DFT results

1. Ir1 O6 W1 (P4/mmm): DFT (PBE) volume 13.6 Å³/atom
2. Li2 Nb1 O6 Ta1 (I4mm), (001) in-plane biaxial strain of +1.5%: MS2 volume 12.8 Å³/atom
3. C1 Nb1 V1 (P3m1): DFT (PBEsol) volume 12.3 Å³/atom
4. Hf1 Mo2 V1 (P2/m): r2SCAN meta-GGA volume 16.3 Å³/atom
5. α-PbO2-type SnO2 (Pbcn), uniaxial strain ∥ [100]: -0.75%: r2SCAN meta-GGA volume 11.8 Å³/atom [measured: unstrained SnO2 (P42/mnm): volume 11.92 Å³/atom (diffraction)]
6. Ag1 In1 O1 S1 (P3m1), P = 2 GPa: DFT (PBE) volume 19.6 Å³/atom
7. HfSnGeSiO8 (P2): DFT (PBEsol) volume 10.0 Å³/atom
8. Ge1 Se1 Sn4 Te4 (R3m): PW91 volume 31.5 Å³/atom
9. β-NbRu: DFT-LDA volume 15.1 Å³/atom [measured: volume 16.14 Å³/atom (diffraction)]
10. In2NI (P-6m2): DFT-LDA volume 26.5 Å³/atom
11. Al1 Ga1 Se3 (R-3): DFT (PBE) volume 21.7 Å³/atom
12. Mn1 Se1 (P63/mmc): DFT (PBE) (remark: not the ground state) volume 19.0 Å³/atom [measured: Mn1 Se1 (P63mc): volume 24.70 Å³/atom (diffraction)]